First-principles data

[PBE0@PBE] rhombohedral sodium hexafluoroarsenate (NaAsF6) (R-3): theoretical band gap = 8.93 eV
[SCAN] Ga2NAs (R3m), at 3 GPa: theoretical band gap = 0.00 eV
[r²SCAN+SOC] hexagonal BaCuGe (barium copper germanide) (P-6m2): volume = 26.0 Å³ per atom
[r²SCAN] Cu (Fm-3m), +3.6% shear strain between [001] and [110]: electron-phonon coupling constant λ = 0.127, electrons' mean free path at 300 K = 40.25 nm [measured: unstrained Cu (Fm-3m): electron–phonon coupling constant = 0.08 (femtosecond pump-probe reflectivity)]
[PBEsol+SOC] D022 tantalum trialuminide, under biaxial strain of -1.5% in the (100) plane: lowest optical phonon at the zone centre (negative if imaginary) = 170.3 cm⁻¹
[HISS] MgAuIn (F-43m): density of states within about 0.2 eV of the Fermi level = 0.339 states/eV per atom, mean Fermi velocity = 12.60 10⁵ m/s, shear modulus (Hill average) = 21.62 GPa, Young's modulus (Hill average) = 58.90 GPa, elastic constant C11 = 98.49 GPa, elastic constant C12 = 57.63 GPa
[r²SCAN] monoclinic As1 B4 N1 P2 (Cm): volume = 10.6 Å³ per atom
[HSE] hexagonal Ta5NbN6 (tantalum niobium nitride) (P-6) (remark: doubtful): density of states within about 0.4 eV of the Fermi level = 0.070 states/eV per atom
[r²SCAN] Ni2In3 (P-3m1), -1% biaxial strain in the (11-20) plane (remark: without LO-TO splitting): top optical phonon = 221 cm⁻¹
[PET-OMAD-S (machine-learned potential)] tetragonal Zr-Ta-Ag compound ZrTaAg (P4/nmm) (remark: without LO-TO splitting): top optical phonon = 184 cm⁻¹
[r²SCAN] orthorhombic BaSrCo3O5 (barium strontium cobalt oxide) (Amm2) (remark: doubtful: it relaxed to a cell whose proportions differ from the given one's by over 8%): energy of formation = -1.76 eV per atom
[Stillinger-Weber (force field)] rhombohedral ordered Cd0.8Hg0.2Se (R3m), under 8 GPa (remark: without LO-TO splitting): top optical phonon = 287 cm⁻¹
[TASK] orthorhombic Fe-Ga-Al-V compound Fe6Ga3Al2V (Immm) (remark: doubtful): density of states within about 0.4 eV of the Fermi level = 0.863 states/eV per atom, spin polarisation near the Fermi level = -64.33 %, largest spin moment on one atom = 2.390 μB
[HSE06+D3(BJ)] trigonal ordered Hf0.25Zr0.75S0.25Se1.75 (P3m1): mean electron mass = 0.46 electron masses
[GGA-PBEsol] orthorhombic Fr2Tl3InCl6 (francium thallium indium chloride) (Amm2): lowest optical phonon at the zone centre (negative if imaginary) = -76.86 cm⁻¹, mean electronic relative permittivity = 3.727, long-wavelength refractive index (mean over directions) = 1.931
[GGA-PBEsol] orthorhombic Zr-Fe-Al compound Zr2Fe2Al (Immm), +3% [100] uniaxial strain, lateral dimensions fixed: lowest optical phonon at the zone centre (negative if imaginary) = 129.3 cm⁻¹
[r²SCAN] Cd2HgZnSe4 (Pmm2): energy of formation = -0.64 eV per atom
[PBEsol on HSE06 bands + SOC] tetragonal cadmium germanium nitride (CdGeN2) (I-42d) (remark: doubtful): hole mobility at 300 K (along c) = 33.25 cm²/(V s)
[r²SCAN] tetragonal Ag-In-Sn compound AgInSn2 (P4/mmm), strained +4.5% in shear between [100] and [001]: density of states within about 0.2 eV of the Fermi level = 0.392 states/eV per atom, mean Fermi velocity = 9.643 10⁵ m/s, shear stress = 0.199 GPa
[OFR2] NbV3O10 (Pm): mean electron mass = 2.70 electron masses
[r²SCAN] cubic scandium chloride (ScCl3) (Pm-3m) (remark: without LO-TO splitting): top optical phonon = 255 cm⁻¹
[DFT-LDA] rhombohedral Al5 As4 In2 Sb3 (R3m): energy of formation = -0.27 eV per atom
[HSE] HfZrN (P3m1): density of states within about 0.2 eV of the Fermi level = 0.591 states/eV per atom, mean Fermi velocity = 3.623 10⁵ m/s
[r²SCAN+D3(BJ)] monoclinic Na2LiN9 (sodium lithium nitride) (C2/m): hole mass (harmonic mean over directions) = 2.165 m_e, highest zone-centre vibration of the computed cell = 2205 cm⁻¹, energy of mixing from LiN3 and NaN3 in the C2/m structure = 8.025 meV/atom
[GGA-PBEsol] tetragonal Rh-Cu-Al compound RhCu2Al (I4/mmm): volume = 12.5 Å³ per atom
[GGA-PBEsol] InAl3NSb3 (R3m): bulk modulus = 58 GPa
[r²SCAN] tetragonal ditungsten boride (W2B) (I4/mcm), under biaxial strain of +1.5% in the (110) plane: volume = 12.5 Å³ per atom [measured: unstrained W2B (I4/mcm): volume = 12.26 Å³/atom (diffraction)]
[revTPSS] tetragonal ordered MgSe0.5Te0.5 (I-42d): volume = 30.1 Å³ per atom
[r²SCAN] orthorhombic strontium stannate (SrSnO3) (Cmcm): lattice constant a = 3.187 Å, lattice constant b = 10.78 Å, lattice constant c = 7.706 Å, density = 6.381 g/cm³, mean distance to the nearest neighbour = 2.169 Å, shortest distance from Sr to its first shell of neighbours = 2.490 Å [measured: SrSnO3 (perovskite, Pnma): density = 6.434 g/cm³ (from unit-cell volume)]
[r²SCAN] rhombohedral ZnHfF6 (zinc hafnium fluoride) (R-3): static permittivity = 7.0
[r²SCAN+rVV10] AuH4WNS4 (I-4): theoretical smallest direct gap = 1.916 eV
[vdW-DF3-opt1] monoclinic Ag-Au-Al compound AgAu2Al (Cm), same cell size and shape as MgAu2Al: density of states within about 0.2 eV of the Fermi level = 0.307 states/eV per atom, mean Fermi velocity = 9.717 10⁵ m/s